Computed values

formula & space group & case & method & remark & result & observed \\
\hline
rock-salt CaTe & Fm-3m & - & PBE+rVV10L & - & calculated bandgap energy 1.46 eV & optical gap 4.1 eV \\
CdHg2STe2 & P3m1 & - & PBE & - & atomic volume 33.0 A^3/atom & - \\
anti-Ruddlesden–Popper Ca4As2O & - & - & PBE0@PBE & - & calculated bandgap energy 2.74 eV & - \\
Co2Ni2CuPd & P3m1, no. 156 & 2 + 2 superlattice & PET-OMat-S (machine-learned potential) & - & E_f 0.08 eV per atom & - \\
Ni2Cu2AlIn & P3m1, no. 156 & 1 + 1 superlattice & r²SCAN & doubtful: it includes the strain energy of another functional's geometry & E_f 0.11 eV per atom & - \\
CuInI4 & P3m1, no. 156 & - & PBE+D3(BJ) & - & atomic volume 31.5 A^3/atom & - \\
Ti6AlInC2 & P4/mmm, no. 123 & 1 + 1 superlattice & PET-OMAD-S (machine-learned potential) & - & modulus of rigidity (Hill average) 85.20 GPa; E_Hill 214.1 GPa & - \\
HfTiSi2 & Cmmm & - & PBEsol & - & atomic volume 15.7 A^3/atom & - \\
Zr2MoWGe4Si4 & Pmm2, no. 25 & 1 + 1 superlattice & PBE & - & density of states N(E) averaged over approximately E_F ± 0.4 eV 0.394 states/eV per atom & - \\
Ti4CoNiCu2 & P4mm, no. 99 & 1 + 1 superlattice & MS2 & doubtful: it includes the strain energy of another functional's geometry & E_f -0.19 eV per atom & - \\
InGaS2 & - & sheet, two layers, turned 180°, S over a hollow & HSE06@PBE & doubtful & ionization energy 6.15 eV & - \\
YNbN2Se & P-6m2, no. 187 & - & PET-MAD-S 1.6 (machine-learned potential) & - & E_f -1.55 eV per atom & - \\
Sr2TiRuO6 & P4/mmm, no. 123 & - & TPSS & doubtful & net magnetic moment μ 0.03 μ_B/atom & - \\
NbMoSSe3 & Pmm2 & - & rVV10 & - & E_f -0.78 eV per atom & - \\
HfZrPd2Sn2 & P-4m2 & 1 + 1 superlattice & PBEsol & doubtful & electron band mass 0.51 mₑ & - \\
HfZrO4 & Pc, no. 7 & - & vdW-DF-cx & - & atomic volume 11.5 A^3/atom & - \\
WS2 & - & sheet, two layers, parallel, S over S & HSE06 & - & E_vac − E_CBM 3.65 eV & - \\
Bi2Se2Te & - & sheet, two layers, turned 180°, Se over Bi & LDA & - & calculated E_g^dir 0.703 eV & - \\
AlGaN2 & Pmn21 & 4 + 4 superlattice & HSE06@PBE & - & calculated bandgap energy 3.58 eV & - \\
AgAlSeS & I212121, no. 24 & 1 + 1 superlattice & PET-OMAD-S (machine-learned potential) & - & highest zone-center phonon frequency of the computed cell 416.8 cm^-1 & - \\
PtS2 & - & sheet, two layers, parallel, S over S & HSE06@PBE & - & ionization energy 6.60 eV & - \\
TiNbRu4Al2 & P4/mmm, no. 123 & 2 + 2 superlattice & PBE & doubtful: the k-mesh, or the interpolation on it, may be too coarse & density of states N(E) averaged over approximately E_F ± 0.4 eV 0.443 states/eV per atom & - \\
YScIn2Al2N6 & P3m1 & 1 + 1 superlattice & SevenNet-0 (machine-learned potential) & - & C44 80.04 GPa; Poisson's ratio from the Hill-averaged bulk and shear moduli 0.334; longitudinal wave velocity of the polycrystalline aggregate 6.759 km/s; transverse elastic wave velocity in the polycrystal 3.375 km/s; θ_D from the mean sound velocity 497.6 K & - \\
InGaTe2 & - & sheet, two layers, turned 180°, Te over a hollow & PBE+D3 & doubtful & E_vac − E_CBM 4.23 eV & - \\